DFT results

gold(I) bromide (AuBr), sheet, +3% uniaxial strain in its plane, at right angles to a shortest lattice vector
functional: DFT (PBEsol)
strain energy: 0.979 meV atom⁻¹
uniaxial membrane stress (negative in compression): 0.260 N/m

zirconium ditelluride (ZrTe2) (P6_3/mmc)
functional: PBE+D3(BJ)
remark: doubtful
average DOS within approximately ±0.2 eV of the Fermi level: 0.334 states/eV per atom

CoPd (R-3m)
functional: PET-OMat-S (machine-learned potential)
formation energy per atom: 0.1 eV per atom

cadmium iodide (CdI2), sheet
functional: PET-OMAD-S (machine-learned potential)
mean 2D Young's modulus: 21.37 N/m

Hf2Au (I4/mmm)
functional: r2SCAN meta-GGA
mean atomic volume: 20 Å^3/atom
lab value: volume 20.19 Å³/atom (diffraction)

AsScSeTe2 (R3m)
functional: r2SCAN0
calculated smallest direct gap: 0.919 eV

indium phosphide (InP) (R-3m)
functional: GFN1-xTB (tight binding)
mean atomic volume: 28 Å^3/atom
lab value: InP (F-43m): volume 25.27 Å³/atom (diffraction)

HfVN2 (P-6m2)
functional: rVV10
remark: doubtful
average v_F: 3.116 10⁵ m/s

AgIn2Sn2 (Fmm2)
functional: TPSS
calculated band gap E_g: 0.0 eV

cobalt(II) selenide (CoSe) (P6_3/mmc), -2.4% uniaxial strain along [0001]
functional: r2SCAN meta-GGA
average DOS within approximately ±0.2 eV of the Fermi level: 0.819 states/eV per atom
strain energy: 3.129 meV atom⁻¹
tension-positive uniaxial stress: -3.006 GPa

PbSrHf2O6 (Pmm2)
functional: MACE-MPA-0 (machine-learned potential)
remark: without LO-TO splitting
ω_max(Γ): 752 cm⁻¹

W2MoS4Se2 (Cm)
functional: DFT (PBE)
remark: doubtful
m_e*: 0.57 m_e